{"compound": "tetragonal HfO₂", "system": "(101) surface plane, slab thickness = 11.7 Å", "experimental value": "HfO2 (phase not stated): electron affinity 2.7 eV", "method": "HSE06@PBE", "CBM depth below vacuum [eV]": 1.89}
{"compound": "wurtzite InN", "space_group": "P63mc", "experimental value": "volume 15.39 Å³/atom (diffraction)", "method": "DFT-PBEsol", "cell volume per atom [A^3/atom]": 15.8}